Computed values

Calculations on Hg3S4Tl2 [C2/c] with AM05 yield a V/N of 27.0 Å³ per atom. Experiment gives it a volume of 25.07 Å³/atom (293 K, diffraction).

Calculations on 1T-titanium disulfide with PBE+D3 yield a V/N of 18.0 Å³ per atom. Experimentally, TiS2 (P-3m1) has a volume of 18.96 Å³/atom (diffraction).

Calculations on LBO (lithium triborate) [Pna21] with r²SCAN+D3 yield a V/N of 8.8 Å³ per atom. Measurements on it find a volume of 9.09 Å³/atom (98 K, diffraction).

Calculations on C15 Fe2Lu [Fd-3m] with HSE06 yield a V/N of 17.3 Å³ per atom.

Calculations on spinel CdCr2Se4 [Fd-3m] with HSEsol yield a V/N of 21.8 Å³ per atom. Experimentally, it has a volume of 22.07 Å³/atom (diffraction).

Calculations on perovskite NaO3Os with r2SCAN yield a V/N of 10.8 Å³ per atom.

Calculations on Ba4O10Ru3 [Cmce] with r²SCAN0 yield a V/N of 14.8 Å³ per atom.

Calculations on orthorhombic zinc silicon nitride [Pna21] with HSEsol yield a V/N of 10.1 Å³ per atom.

With SCAN, we obtain for vacancy-ordered double perovskite Cs2SnBr6 [Fm-3m] a V/N of 36.1 Å³ per atom.

With revTPSS, we obtain for gamma-silicon nitride a V/N of 8.3 Å³ per atom. Experiment gives Si3N4 (P63/m) a volume of 10.42 Å³/atom (diffraction).

With optB86b-vdW, we obtain for NaBaP3O9 [P212121] a V/N of 13.9 Å³ per atom. In experiments on it, the volume is 14.02 Å³/atom (diffraction).

Calculations on rock-salt rubidium hydride [Fm-3m] with RPBE yield a V/N of 30.2 Å³ per atom. In the lab, it shows a volume of 27.35 Å³/atom (298 K, diffraction).